First-principles data

Zn2Cd3S3TeSe (space group P1, No. 1) by PET-OMAD-S (machine-learned potential) → volume 24.6 Å³/atom
Ru-Rh-Co-Al compound RuRhCoAl3 (space group Amm2, No. 38) by MACE-MPA-0 (machine-learned potential) → volume 13.0 Å³/atom
hcp Ir (space group P63/mmc) by SevenNet-l3i5 (machine-learned potential) → volume 14.5 Å³/atom; vs measured: Ir (Fm-3m): volume = 14.15 Å³/atom (diffraction)
O3-sodium cobalt oxide (space group R-3m, No. 166) by PBEsol → volume 9.3 Å³/atom
Zn3Ba3As2TeO14 (space group P321, No. 150) by PBE+D3 → volume 15.8 Å³/atom
scandium indium gallium nitride Sc4InGa3N8 (space group P2/m, No. 10) by PET-OMAD-S (machine-learned potential) → volume 10.9 Å³/atom
indium gallium antimonide In3GaSb4 (space group P-43m, No. 215) by r2SCAN → volume 33.6 Å³/atom
C14 ScMn2 (space group P63/mmc) by PET-OMat-S (machine-learned potential) → volume 14.0 Å³/atom